Computed values

formula & symmetry & system & functional & remark & result & measured \\
\hline
Rb$_{2}$AgHoF$_{6}$ & P4/mmm, tetragonal & - & r2SCAN meta-GGA & - & magnetization M 0.4 Bohr magnetons per atom & - \\
Mg$_{2}$ZnSb$_{2}$ & Ibam, orthorhombic & - & DFT (PBEsol) & - & mean atomic volume 23 Å³ per atom & - \\
Ag2MnGaSe4 & Aem2 & - & SevenNet-0 (machine-learned potential) & - & formation energy -0.4 eV per atom & - \\
RbMgAs & P4/nmm, tetragonal & - & DD-r2SCANH & - & calculated min. direct gap 2.272 eV & - \\
Sr2Pd3CuBi4 & P-4m2 & -0.8% uniaxial strain along [100] & HISS & - & calculated VBM–CBM gap 0.0 eV & - \\
CdHg3S3Se & R3m & - & SevenNet-0 (machine-learned potential) & - & mean atomic volume 22 Å³ per atom & - \\
Mn2Fe3Zn4 & P-3m1 & at 12 GPa & r2SCAN meta-GGA & - & magnetization M 1.5 Bohr magnetons per atom & - \\
NbVRu4Zn2 & P4/mmm & -1% uniaxial strain along [110] & optPBE-vdW & - & mean atomic volume 14 Å³ per atom & - \\
BN (boron nitride) & Fmm2, orthorhombic & - & TASK & - & conduction-band effective mass 0.47 m₀ & - \\
powellite (calcium molybdenum oxide) & - & - & WC & - & mean atomic volume 13 Å³ per atom & volume 12.99 Å³/atom (298 K, diffraction) \\
SrMgPd$_{2}$Hg & I$\bar{4}$m2, tetragonal & lattice parameters set to SrMgPd$_{2}$Zn values & DFT-LDA & - & electronic density of states near the Fermi level (within about 0.2 eV) 0.358 states/eV per atom & - \\
Mn$_{5}$Co & P$\bar{6}$2m, hexagonal & - & MACE-MPA-0 (machine-learned potential) & - & formation energy -0.1 eV per atom & - \\
ScBi & R-3m & on the lattice of AmBi & HISS & - & calculated VBM–CBM gap 0.0 eV & - \\
Mn$_{2}$FeSi & P4/mmm, tetragonal & - & r2SCAN meta-GGA & doubtful: it relaxed to a cell whose proportions differ from the given one's by over 8% & magnetization M 2.0 Bohr magnetons per atom & - \\
ZrZn$_{2}$Sb & I$\bar{4}$m2, tetragonal & - & PET-OMAD-S (machine-learned potential) & - & mean atomic volume 18 Å³ per atom & - \\
beta-quartz silicon(IV) oxide & - & under uniaxial strain of -0.8% in the [0001] direction & BKS (force field) & - & strain-induced change in total energy 0.280 meV per atom; stress along the uniaxial loading direction (positive for tension) -0.799 GPa & - \\
Cu3Au-type Ni$_{3}$Sn & - & biaxial ε$_{∥}$ = +1%, (001) plane & DFT (PBEsol) & - & Fermi-surface average of v$_{F}$ 1.502 10⁵ m/s; strain-induced change in total energy 1.872 meV per atom; mean biaxial stress (tension positive) 2.493 GPa & - \\
1T-hafnium(IV) selenide & P$\bar{3}$m1, trigonal & under uniaxial strain of +3% in the [0001] direction & optB88-vdW & - & mean atomic volume 26 Å³ per atom & - \\
ordered Cd$_{0.5}$Zn$_{0.5}$Pd & Fm$\bar{3}$m, cubic & - & DFT-LDA & - & minimum optical phonon frequency ω$_{min}$ at the Γ point (imaginary modes negative) 137.7 cm⁻¹ & - \\
AuTaNbSb$_{3}$ & I2$_{1}$2$_{1}$2$_{1}$, orthorhombic & - & r2SCAN-L & - & calculated VBM–CBM gap 0.0 eV & - \\
Pb$_{2}$SnTi$_{3}$O$_{9}$ & P4/mmm, tetragonal & - & HSE06 hybrid DFT & - & calculated min. direct gap 2.364 eV & - \\
CO$_{2}$ (carbon dioxide) & P4$_{2}$/mnm, tetragonal & - & r2SCAN-L & - & calculated min. direct gap 7.348 eV & - \\
In$_{2}$CoNi$_{9}$ & P4/mmm, tetragonal & - & DFT (PBEsol) & - & mean atomic volume 12 Å³ per atom & - \\
Sc3Hf2TaRu6 & Cmmm & - & r2SCAN meta-GGA & - & Debye temperature from elastic constants 394.7 K & - \\